First-principles data

* rhombohedral ordered Cd0.75Zn0.25S0.5Se0.5 (R3m), neutral Zn antisite on the Cd site (site 1 of 3), 32-atom host supercell: GGA-PBEsol average outward breathing displacement of the defect's nearest neighbours -0.146 angstrom, greatest distance moved by any host atom 0.150 angstrom
* tetragonal TiVN2 (P4/mmm): LDA DOS within ~0.2 eV of E_F 0.636 states/eV per atom, avg. Fermi velocity v_F 5.114 10⁵ m/s
* Hf3S4Se2, freestanding sheet: HSE valence band maximum below the vacuum level 6.33 eV
* orthorhombic FeCoB (Fmmm): GGA-PBEsol average volume per atom 8.5 Å^3/atom
* CrP (chromium phosphide), film, in (001) orientation,, ca. 9 Å thick, outermost phosphorus exchanged for antimony: GGA-PBE avg. NN distance r_NN 2.373 angstrom, height difference Δz between the highest and lowest atoms 9.411 angstrom, nearest-neighbour distance from a substitution site to the rest of the slab 2.745 angstrom
* orthorhombic Ti2HfCN2 (Immm), Bi substitutional on Ti, with 25% bismuth and -0.8% equibiaxial strain parallel to (100) in the ordered crystal's frame: GGA-PBEsol lattice constant a 3.289 angstrom, b lattice parameter 4.355 angstrom, unit-cell parameter c 9.097 angstrom, mean distance between the dopant and its 6 nearest neighbours 2.350 angstrom, relative change in volume per atom 6.766 %
* In (Fm-3m), (001) surface, 21.6 Å film: GGA-PBEsol WF 4.05 eV; vs expt.: In (tetragonal, In type, I4/mmm): work function 4.08 eV
* (100) rutile-type magnesium hydride surface, 11.2 Å thick: GGA-PBEsol γ_surf 0.65 J m-2
* Si (silicon), (110) surface, hydrogen-terminated film, 7.7 Å thick: HSE06@PBE valence band maximum below the vacuum level 5.14 eV
* trigonal ordered Si0.5Sn0.5 (P3m1), Al substitutional on Si (site 2 of 4), doped with 6.25% aluminum: GGA-PBEsol (remark: doubtful) DOS within ~0.4 eV of E_F 0.152 states/eV per atom
* MgZnSn2O6 (R3), neutral Zn vacancy, 40-atom cell: GGA-PBEsol M_tot per cell 2 Bohr magnetons, maximum site-projected spin moment 0.220 Bohr magnetons
* trigonal ordered Si0.5Ge0.5 (P-3m1), Bi substitutional on Ge (next to 4 Si), 1 out of 16: LDA energy of substitution 1.59 eV
* (100) β-copper aluminum oxide surface, 13.0 Å thick: GGA-PBEsol avg. NN distance r_NN 1.781 angstrom, film thickness measured between the outermost atomic centers 12.15 angstrom, separation of the closest pair of atoms 1.715 angstrom
* orthorhombic PbO (lead(II) oxide) (Pmn2_1), freestanding sheet, thickness of 2 layers: HSE06@PBE calculated VBM–CBM gap 2.98 eV; vs expt.: bulk PbO (α-PbO litharge, tetragonal, P4/nmm): band gap 1.92 eV
* CaGa3Si (I4mm), (100) surface, 4.5 Å film: GGA-PBE WF 4.19 eV
* ScVC2 (R-3m), (11-20) surface, 4.6 Å film: GGA-PBE DOS within ~0.2 eV of E_F 0.580 states/eV per atom
* cubic HfCo2 (Fd-3m), neutral interstitial H, supercell size: 24 atoms, chemical potential limit: Hf-rich: r²SCAN (remark: doubtful: it includes the strain energy of another functional's geometry) defect formation energy 0.51 eV
* B2 IrAl (Pm-3m), (110) surface, 6.3 Å film: GGA-PBEsol avg. NN distance r_NN 2.552 angstrom, film thickness measured between the outermost atomic centers 4.383 angstrom, separation of the closest pair of atoms 2.512 angstrom
* rhombohedral BiSbSe2Te (R-3m), freestanding sheet, thickness of 3 layers: HSE06@PBE valence band maximum below the vacuum level 5.36 eV
* orthorhombic ScCdInO4 (Imma), neutral Sc antisite on the Cd site, 28-atom host supercell: mBJ calculated widest band gap in the vicinity of the Fermi level 3.681 eV, calculated HOMO-LUMO energy gap ΔE_HL 0.000 eV
* tetragonal CoIr (P4/mmm): GGA-PBEsol DOS within ~0.4 eV of E_F 1.314 states/eV per atom, electron spin polarization in an energy window around E_F -6.09 %, maximum site-projected spin moment 0.984 Bohr magnetons
* tetragonal CdAl2Se4 (cadmium aluminum selenide) (I4_1/amd), Zn substitutional on Cd, 1 out of 4: PBE0@PBE calculated widest band gap in the vicinity of the Fermi level 3.083 eV, calculated HOMO-LUMO energy gap ΔE_HL 3.083 eV; vs expt.: undoped CdAl2Se4 (I-4): band gap 2.95 eV (single crystal, 295 K, transmittance and reflectance)
* KSbO3 (R-3): RPBE average volume per atom 16.9 Å^3/atom; vs expt.: volume 15.11 Å³/atom (diffraction)
* Ga2InN3 (P21/m): GGA-PBEsol calculated density 6.572 g/cm^3, avg. NN distance r_NN 1.969 angstrom, lattice constant a 5.630 angstrom, b lattice parameter 3.061 angstrom, unit-cell parameter c 8.695 angstrom, ∠(a, c) of the conventional cell 92.27 °
* orthorhombic ZnGaAlO4 (Imma), Li substitutional on Zn, 1 out of 4: AM05 (remark: doubtful: it includes the strain energy of another functional's geometry) energy of substitution 1.20 eV
* monoclinic ordered Zr0.5Ti0.5N (C2/m): PET-OMat-S (machine-learned potential) average volume per atom 11.0 Å^3/atom
* trigonal Hf2TiNb3N6 (P3m1), Se substitutional on N (site 1 of 6), 1 out of 24: GGA-PBE energy of substitution 5.35 eV
* (010) orthorhombic HfPtGe2 surface (Pmn2_1), 11.7 Å thick: GGA-PBEsol (remark: doubtful: it includes the strain energy of another functional's geometry) γ_surf 1.44 J m-2
* orthorhombic Sc2Se3 (scandium(III) selenide) (Pnma), (010) surface, 7.6 Å thick: SevenNet-l3i5 (machine-learned potential) γ_surf 0.23 J m-2
* BN (boron nitride), Ge substitutional on B in a sheet, 1 out of 16: RPBE M_tot per cell 1 Bohr magnetons, maximum site-projected spin moment 0.580 Bohr magnetons
* monoclinic GeSi2N4 (P2_1/m), neutral N vacancy (site 3 of 4), 28 atoms per supercell, pure elements as reference: PET-OMat-S (machine-learned potential) defect formation energy 4.03 eV
* W2HfMoS4Se4 (Pm): optB86b-vdW (remark: doubtful: it includes the strain energy of another functional's geometry) formation energy referenced to the Pm phases of WMoS2Se2 and WHfS2Se2 -2.440 meV per atom